Computed values

Formula & Symmetry & System & Functional & Remark & Volume [Å³ per atom] & lab value \\
\hline
HfSnO4 & Pmn21 & +3% uniaxial strain along [001] & DFT-PBEsol & - & 12.4 & - \\
Zr$_3$Bi$_2$Sb & No. 63 & - & PET-OMAD-S (machine-learned potential) & - & 23.9 & - \\
MnFe$_5$CoGe & No. 10 & - & DFT-PBEsol & - & 11.1 & - \\
NbMoWReSe$_8$ & No. 25 & under biaxial strain of -0.75% in the (010) plane & r2SCAN+D3(BJ) & - & 20.3 & - \\
C20H16 & P-1 & - & HSE06+D3 & - & 9.2 & volume = 9.36 Å³/atom (143 K, diffraction) \\
Co4ZnSi3 & R3 & - & DFT-r2SCAN & - & 11.0 & - \\
La$_3$RuIn & No. 69 & - & DFT-r2SCAN & - & 28.6 & - \\
LaAg$_2$GeSb & No. 129 & - & PET-OMat-S (machine-learned potential) & - & 23.7 & - \\
C$_7$H$_5$Bi & No. 7 & - & rVV10 & - & 12.0 & - \\
Sc4CuSeS2 & P2/m & - & DFT-r2SCAN & - & 18.7 & - \\
BaTiAs2O8 & P-3 & +3% biaxial strain in the (0001) plane & DFT-HSE06 & - & 15.2 & - \\
Ir$_2$CuAl$_4$ & No. 166 & under biaxial strain of +1.5% in the (0001) plane & DFT-r2SCAN & - & 14.9 & - \\
Ca4PbBi2O2 & Pmm2 & - & AM05 & - & 24.7 & - \\
Pd$_2$B & No. 140 & - & BLYP & - & 12.7 & Pd2B (Pnnm): volume = 12.47 Å³/atom (diffraction) \\
Pb$_2$CdSeO$_6$ & No. 225 & - & BEEF-vdW & - & 13.7 & - \\
ZnAlPSe & R3m & - & r2SCAN+SOC & - & 21.5 & - \\
tetragonal U$_3$Si & - & - & r2SCAN+rVV10 & - & 18.7 & volume = 19.77 Å³/atom (diffraction) \\
BaAgSbO$_4$ & No. 112 & - & DFT-PBEsol & - & 22.4 & - \\
AlAsO$_4$ & No. 4 & - & DFT-HSE06 & - & 15.5 & AlAsO4 (P3121): volume = 13.66 Å³/atom (diffraction) \\
V$_5$Te$_4$ & No. 87 & at 3 GPa & PET-OMat-S (machine-learned potential) & - & 19.7 & - \\
Mg$_2$Cd$_3$Se$_3$Te$_2$ & No. 160 & - & DFT-r2SCAN & - & 30.4 & - \\
VMo$_3$Au$_2$ & No. 1 & - & PET-MAD-S 1.6 (machine-learned potential) & - & 16.0 & - \\
Fr9Bi2Sb & Immm & -1.5% biaxial strain in the (010) plane & DFT-HSE06 & - & 54.5 & - \\
Ca$_2$RuO$_4$ & No. 64 & at 8 GPa & DFT-PBEsol & doubtful & 11.6 & Ca2RuO4 (Pbca) at ambient pressure: volume = 12.69 Å³/atom (diffraction) \\
Ni$_3$Ga & No. 139 & - & OFR2 & - & 11.0 & - \\
Ta$_4$Mo$_2$C$_3$ & No. 156 & - & DFT-HSE06 & - & 13.2 & - \\
HfZr3S3Se5 & Cm & at 4 GPa & rev-vdW-DF2 & - & 22.0 & - \\
CuGaSnSe$_4$ & No. 82 & under biaxial strain of +1% in the (001) plane & DFT-PBEsol & - & 24.6 & - \\
Pb$_2$SiC & No. 160 & at 0.5 GPa & DFT-r2SCAN & - & 21.6 & - \\
Pd$_3$Ni$_3$GeSi$_5$ & No. 99 & uniaxial [110] strain of -3.6% & DFT-HSE06 & - & 12.7 & - \\
Bi2AsSe2 & C2/m & at 8 GPa & SCAN+rVV10 & - & 24.0 & - \\
SnGeS$_2$ & No. 123 & - & DFT-PBEsol & - & 21.4 & - \\